Simulation summary

Formula	Space group	measured	Functional	Result
Cs2PdI2Br4	I4/mmm, tetragonal	-	r2SCAN with spin-orbit coupling	energy gap from the r2SCAN meta-GGA with spin-orbit interaction 0.00 eV
ZrNi2Ge2	I4/mmm, tetragonal	-	r2SCAN	modulus of rigidity 62 GPa; elastic modulus (E) 165 GPa
vanadium(II) chloride	Pmma, orthorhombic	-	r2SCAN linear response, mean field	mean-field T_N from linear-response exchange constants 619 K
RbFe2Cl2F5	Cmcm, orthorhombic	-	r2SCAN+rVV10	calculated direct gap Eg^dir 2.07 eV
Ruddlesden-Popper barium orthoplumbate	I4/mmm, tetragonal	optical gap 1.45 eV (from a Tauc plot, at an unstated temperature, by diffuse reflectance, on a powder)	DD-r2SCANH with spin-orbit coupling	calculated E_gap 3.12 eV
Mg3UN4	I4/mmm, tetragonal	-	r2SCAN	calculated E_gap 1.28 eV
TlP4F	P2_1/m, monoclinic	-	r2SCAN+rVV10	bulk elastic modulus 32 GPa
chalcopyrite copper gallium diselenide	-	-	r2SCAN+rVV10	total magnetic moment per atom 0.00 μ_B/atom
Li3Cd2Fe3S8	Cc, monoclinic	-	r2SCAN+rVV10	calculated direct gap Eg^dir 1.12 eV
Mo2Te3Se	R3m, rhombohedral	-	r2SCAN+rVV10	atomic volume 24.6 Å3/atom
UGeAs	I4/mmm	-	r2SCAN	density ρ 9.96 g/cm^3; cohesive energy of the solid 4.74 eV atom⁻¹; N(EF) 0.482 per eV per atom
tetragonal WO3	P4/ncc	WO3 (P21/c): cohesive energy 6.3217 eV per atom (enthalpy of atomisation at 298.15 K); WO3 (monoclinic, P21/c): density 7.2 g/cm³	r2SCAN	density ρ 7.11 g/cm^3; decomposition energy ΔEd (compound minus competing phases) 5 meV/atom; cohesive energy of the solid 6.43 eV atom⁻¹